- RbNaCdTe2 [I-4m2, #119]: PET-MAD-S 1.6+D3(BJ) (machine-learned potential) lowest optical phonon frequency at Γ (imaginary shown as negative) 51.47 cm^-1
- Ag2CuGeTe4 [I-42m, #121]: HSE06 calculated E_gap 0.00 eV
- BaS3 [Aea2], -2.4% uniaxial strain along [010]: r2SCAN calculated E_g^dir 1.407 eV; vs experiment: BaS3 (P-421m): optical gap 2.6 eV (give or take 0.1, at room temperature, from a Tauc plot of transmittance, on a polycrystalline film)
- STe2 [Fmmm, #69]: LDA formation energy 0.10 eV/atom
- α-molybdenum ditelluride, (0001) biaxial strain, ε = +2%: rev-vdW-DF2 E(ε) − E(0) 8.479 meV per atom, mean biaxial stress (tension positive) 2.806 GPa
- In2Ga3AsBi4 [R3m, #160]: LDA N(E) within ~0.2 eV of E_F 0.154 states/eV per atom
- CaPbSeO6 [P312, #149]: r²SCAN+rVV10 calculated E_gap 2.09 eV
- Li2InGaTe4 [I-4]: r2SCAN total (electronic + ionic) dielectric constant 9.1